Computed values

- kesterite Cu<sub>2</sub>ZnSnS<sub>4</sub>, under uniaxial strain of -1.5% in the [001] direction: PBEsol+D3(BJ) average volume per atom 18.9 Å3/atom; vs measured: unstrained Cu2ZnSnS4 (I-4): volume = 20.02 Å³/atom (293 K, diffraction)
- CaCd5 (P6/mmm): HSE06 computed bandgap 0.00 eV
- Zr<sub>4</sub>PdAg (Cmmm), in the Zr<sub>4</sub>PdCu lattice: GGA-PBEsol near-Fermi-level density of states (DOS, window half-width ≈ 0.2 eV) 0.571 states/eV per atom, isotropically averaged Drude plasma energy 3.930 eV, direction-averaged resistivity scaling figure of merit (ρ<sub>0λ</sub>) 17.48 10⁻¹⁶ Ω m²
- Ca4La2AlInO2 (I4/mmm): HSE06 near-Fermi-level density of states (DOS, window half-width ≈ 0.4 eV) 0.190 states/eV per atom, Hill-averaged shear modulus G<sub>H</sub> 45.54 GPa, Hill Young's modulus E<sub>H</sub> 109.1 GPa, highest phonon frequency at q = 0 for the cell used in the calculation 320.9 cm-1, Hill-averaged Poisson ratio 0.198, polycrystalline longitudinal elastic wave velocity v<sub>l</sub> 5.345 km/s
- PdNiCuSn (I-4m2): HSEsol computed bandgap 0.00 eV
- Rb<sub>2</sub>PdCl<sub>3</sub>Br (Amm2): GGA-PBEsol average volume per atom 32.7 Å3/atom
- Ca3SbIBr2 (P4/mmm): SevenNet-0 (machine-learned potential) elastic tensor component C<sub>44</sub> 7.36 GPa, Hill-averaged Poisson ratio 0.325, polycrystalline longitudinal elastic wave velocity v<sub>l</sub> 3.729 km/s, speed of sound (shear waves, polycrystal) 1.900 km/s, Debye temperature from elastic wave velocities 194.2 K
- NaInSeTe (I2<sub>1</sub>2<sub>1</sub>2<sub>1</sub>): GGA-PBEsol B<sub>0</sub> 20 GPa